DFT results

## calcite-type FeBO3 (R-3c)
r2SCAN meta-GGA results
a-axis lattice constant: 4.626 Å
measured: a = 4.628, c = 14.488 Å (calcite type, 298 K, X-ray powder diffraction)

## Tl3VS4 (I-43m), cell and ions relaxed in r2SCAN+rVV10
DD-r2SCANH with spin-orbit coupling results
calculated minimum direct band gap: 2.87 eV
measured: band gap = 1.76 eV (cubic, photoconductivity)

## PbCl2-type ThS2 (Pnma)
DFT-LDA results
volume per atom: 21 Å^3/atom
measured: volume = 22.25 Å³/atom (diffraction)

## Li2B4O7 (I41cd)
B3LYP results
ε_inf: 2.38